When pyrite-type RuSe2 is calculated with PBEsol, the formation energy is -0.49 eV/atom. Measurements on it find a formation enthalpy of -162.1 kJ/mol (298.15 K, static decomposition pressures). When NbTi3O8 (space group P2/m, #10) is calculated with r2SCAN, the volume is 10.8 Å³/atom. We ran GW (G₀W₀@PBE) on HfZrGe2O8 (space group C2/m) (+0.5% uniaxial strain along [010]) and found that its theoretical band gap is 2.92 eV. When WSiC2 (space group P63mc) (+1.5% biaxial strain in the (0001) plane) is calculated with PBE (remark: without LO-TO splitting), the highest zone-center phonon is 725 cm-1. We ran PBEsol on PbSiGe2 (space group Pmm2, #25) (ε_[100] = -1.6%, uniaxial) and found that its theoretical band gap is 0.00 eV. We ran PBE on Ni4Pt4CoFe3 (space group Pmm2, #25) and found that its formation energy is -0.15 eV/atom. We ran PBEsol on MoW3S4Te4 (space group Pm, #6) (ε_[010] = +3%, uniaxial) and found that its density of states within about 0.4 eV of the Fermi level is 0.319 states/eV per atom. We ran r2SCAN on Cr3TlF10 (space group Fm-3m, #225) and found that its largest spin moment on one atom is 3.060 μB. We ran PBEsol on Ga (space group Cmce, #64) (uniaxial strain ∥ [010]: -2.4%, transverse dimensions constant) and found that its density of states within about 0.2 eV of the Fermi level is 0.221 states/eV per atom and its uniaxial stress, positive in tension is -3.123 GPa. We ran PW91 on HfGeO4 (space group P-4m2, #115) (at the lattice parameters of HfTiO4) and found that its theoretical smallest direct gap is 0.970 eV. When orthorhombic Co2P (ε_[001] = -2.25%, uniaxial) is calculated with PBEsol, the lattice constant a is 5.476 Å, the lattice constant b is 3.490 Å, the lattice constant c is 6.385 Å, the density is 8.102 g/cm³, the mean distance to the nearest neighbour is 2.136 Å and the shortest distance from P to its first shell of neighbours is 2.101 Å. When Co2P (oP12, Pnma) is measured, a = 5.67 Å (on the paper's own axes). When unstrained Co2P (Pnma) is measured, the density is 7.546 g/cm³ (x-ray). When SnInAg2 (space group P3m1, #156) ((0001) biaxial strain, ε = -1%) is calculated with SevenNet-0 (machine-learned potential), the volume is 22.6 Å³/atom.